Simulation summary

[HISS] Cs2IrOCl5 (Cmcm), (001) surface, 8.6 Å film: max. atomic spin moment m_s = 0.863 Bohr magnetons
[r²SCAN] Eu2PI (R-3m), (11-20) surface, 8.5 Å film: max. atomic spin moment m_s = 6.923 Bohr magnetons
[TM] AgMn2AsTe4 (I-42m) (remark: not the ground state): max. atomic spin moment m_s = 4.201 Bohr magnetons
[M08-SO] FeSi-type RuSi (P213), Rh substituting for Ru, 1 in 16: max. atomic spin moment m_s = 0.374 Bohr magnetons
[mBEEF] OsHBr₂Cl₄ (C2/m): max. atomic spin moment m_s = 1.959 Bohr magnetons
[GAM] FeCuBr₂I₂ (P1): max. atomic spin moment m_s = 3.598 Bohr magnetons
[HSE] SmKF₄ (0 0 1) (Pnma), film thickness 7.7 Å: max. atomic spin moment m_s = 4.881 Bohr magnetons
[TM] FeNa₄O₃ (Cc): max. atomic spin moment m_s = 3.335 Bohr magnetons
[WC] Cs2VBr6 (Fm-3m): max. atomic spin moment m_s = 1.201 Bohr magnetons
[BLYP] Ni₅Ba₆O₁₅ (R32): max. atomic spin moment m_s = 1.491 Bohr magnetons
[r²SCAN] ordered Ba₀.₅Ca₀.₅RuO₄ (P1̄): max. atomic spin moment m_s = 0.920 Bohr magnetons
[LDA] Zn8S5SeTe2 (P3m1), neutral Zn vacancy (site 3 of 8), 48-atom cell: max. atomic spin moment m_s = 0.000 Bohr magnetons
[HSE] PbMgKCs (P2₁/m), Li-on-Mg substitution, 1 in every 8 substituted (remark: doubtful: the result may have an error that comes from the set-up or the analysis): max. atomic spin moment m_s = 0.158 Bohr magnetons
[DSH] ZnMoO4 (P2/c), Re substituting for Zn, 1 in 4 (remark: doubtful: differences from other cells or methods may come from unequal k-meshes, smearings or other settings): max. atomic spin moment m_s = 2.426 Bohr magnetons
[LDA+U] GaCrInF₆ (C2): max. atomic spin moment m_s = 3.747 Bohr magnetons
[GGA-PBEsol] MnCa₂SbO₆ (C2/m) (remark: not the ground state): max. atomic spin moment m_s = 3.270 Bohr magnetons
[r²SCAN] CrThS₃ (0 0 1) (Pnma), film thickness 8.8 Å (remark: not the ground state): max. atomic spin moment m_s = 3.487 Bohr magnetons
[r²SCAN] Mn₃LaGe₂ (P6₃/mmc), Cu-on-Mn substitution (7-fold site), 16.7% Cu substitution: max. atomic spin moment m_s = 4.130 Bohr magnetons
[HSE] RhLiRbF₆ (112̄0) (P312), film thickness 7.9 Å: max. atomic spin moment m_s = 0.580 Bohr magnetons
[GGA-PBEsol] h-yttrium indium oxide, Ru-on-In substitution, 1 in every 6 substituted (remark: doubtful: differences from other cells or methods may come from unequal k-meshes, smearings or other settings): max. atomic spin moment m_s = 1.849 Bohr magnetons
[r²SCAN] MnCu₂GeS₄ (I4̄2m): max. atomic spin moment m_s = 4.315 Bohr magnetons; vs expt.: MnCu2GeS4 (Pmn21): ordered moment 4.3 μB (for Mn, neutron diffraction)
[r²SCAN] MnCrY₂O₆ (0 1 0) (P2₁/c), film thickness 5.6 Å (remark: not the ground state): max. atomic spin moment m_s = 3.271 Bohr magnetons
[r2SCAN+D3(BJ)] Mg5VO6 (C2/m): max. atomic spin moment m_s = 2.372 Bohr magnetons
[GGA-PBEsol] TiCrAgS₄ (P2) (remark: doubtful: the moment doesn't fit the electron count, so bands are partly filled on this k-mesh): max. atomic spin moment m_s = 2.551 Bohr magnetons
[HSE] LiNbO3-type MgTiO3 (R3c), W substituting for Mg, 1 in 8 (remark: doubtful: the result may have an error that comes from the set-up or the analysis): max. atomic spin moment m_s = 1.386 Bohr magnetons
[r2SCAN+rVV10] TiNa₂TeO₆ (R3̄), neutral antisite Ti on the Te sublattice, 40 atoms/cell: max. atomic spin moment m_s = 0.204 Bohr magnetons
[HSE06+D3(BJ)] Sn₃V₂Se₁₀ (C2/m), two-dimensional crystal, 2-layer slab: max. atomic spin moment m_s = 1.801 Bohr magnetons
[r²SCAN] TaFeNi₂O₆ (R3): max. atomic spin moment m_s = 3.958 Bohr magnetons
[HSE] thallium manganese chloride (0 1 0) (Pnma), film thickness 3.8 Å: max. atomic spin moment m_s = 4.480 Bohr magnetons
[LDA] FeMnGe (0 1 0) (Pmmn), film thickness 3.8 Å: max. atomic spin moment m_s = 3.397 Bohr magnetons
[r²SCAN] Pd₁₃Rh₂ (0 0 1) (P1̄), film thickness 7.6 Å (remark: doubtful): max. atomic spin moment m_s = 1.538 Bohr magnetons
[r2SCAN+rVV10] NaLa2RuO6 (P21/c) (remark: not the ground state): max. atomic spin moment m_s = 1.764 Bohr magnetons; vs expt.: ordered moment 1.87 μB (monoclinic double perovskite, for Ru, 4 K, neutron powder diffraction)